GW (G₀W₀@r²SCAN) run on tetragonal SNF (P-421c, tetragonal), P = 2 GPa finished: theoretical smallest direct gap = 6.139 eV, median energy of the optical transitions = 11.79 eV
HSE06 run on monoclinic CSi5 (P2/c, monoclinic) finished: theoretical smallest direct gap = 0.341 eV
HSE06 run on hexagonal LaCl3 (P63/mmc, hexagonal) finished: theoretical smallest direct gap = 5.316 eV; vs experimental value: LaCl3 (P63/m): band gap = 7.0 eV
GW (G₀W₀@PBE) run on triclinic HgGaBr4 (P-1, triclinic), under biaxial strain of +3% in the (001) plane finished: theoretical smallest direct gap = 4.273 eV